Simulation summary

Task: estimate the DFT-HSE06 result for Cs2KRbTe4Se2 (Cm).
Answer: atomic volume 43.0 Å³/atom

Task: estimate the DFT-HSE06 result for Zr2NbCo4Ge4 (Imm2).
Answer: atomic volume 14.2 Å³/atom

Task: estimate the EAM (force field) result for Zr2Ni7 (C2/m).
Answer: atomic volume 12.4 Å³/atom
Experimentally, it has a volume of 12.76 Å³/atom (diffraction).

Q: What does rev-vdW-DF2 give for ZrTiTe4 (P2/m)?
A: The atomic volume is 28.1 Å³/atom.

Task: estimate the BEEF-vdW result for VW3Ir4 (Imm2).
Answer: atomic volume 15.1 Å³/atom

Task: estimate the r2SCAN+SOC result for Zr4MoGa3 (I4/mcm).
Answer: atomic volume 18.7 Å³/atom

Task: estimate the DFT-PBEsol result for Hg5Se3Te2 (Imm2).
Answer: atomic volume 31.0 Å³/atom

Q: What does PET-MAD-S 1.6 (machine-learned potential) give for Ag5Al2 (I4/mmm)?
A: The atomic volume is 16.6 Å³/atom.

Task: estimate the DFT-r2SCAN result for In2NbVO8 (Amm2).
Answer: atomic volume 14.2 Å³/atom

Task: estimate the DFT-r2SCAN result for K3AgH4 (Imm2).
Answer: atomic volume 19.5 Å³/atom

Task: estimate the DFT-PBEsol result for ordered Sc2Te2.5Se0.5 (C2).
Answer: atomic volume 28.1 Å³/atom

Q: What does MEAM (force field) give for Co2Pt (Pnma)?
A: The atomic volume is 12.9 Å³/atom.

Task: estimate the DFT-r2SCAN result for RbMgAuTe2 (Cmme).
Answer: atomic volume 34.6 Å³/atom

Q: What does PET-OMat-S (machine-learned potential) give for Sc2SbTe (R3m)?
A: The atomic volume is 25.9 Å³/atom.

Task: estimate the DFT-HSE06 result for lithium orthotantalate (I-43m).
Answer: atomic volume 9.3 Å³/atom
Experimentally, Li3TaO4 (C2/c) has a volume of 9.43 Å³/atom (293 K, diffraction).

Task: estimate the DFT-PBEsol result for In5AlAsP5 (R3).
Answer: atomic volume 24.8 Å³/atom

Q: What does DFT-r2SCAN give for RhZn8 (I4/mmm)?
A: The atomic volume is 13.8 Å³/atom.

Q: What does PET-OMat-S (machine-learned potential) give for In3Se (R-3m)?
A: The atomic volume is 28.4 Å³/atom.

Q: What does PET-MAD-S 1.6 (machine-learned potential) give for Ta3PdPt2 (P4/mmm)?
A: The atomic volume is 16.1 Å³/atom.

Q: What does DFT-PBEsol give for Li2Bi2SeS (Pm)?
A: The atomic volume is 25.1 Å³/atom.

Task: estimate the EAM (force field) result for Fe3Co2PtNi6 (Pm) (remark: doubtful: it relaxed to a cell whose proportions differ from the given one's by over 8%).
Answer: atomic volume 11.2 Å³/atom

Task: estimate the SevenNet-0 (machine-learned potential) result for AgCu5 (P4/mmm).
Answer: atomic volume 12.9 Å³/atom

Task: estimate the DFT-PBEsol result for Li2Ba2BiSb (Imma).
Answer: atomic volume 30.6 Å³/atom

Q: What does DFT-PBEsol give for K2MgH3F (Immm)?
A: The atomic volume is 15.4 Å³/atom.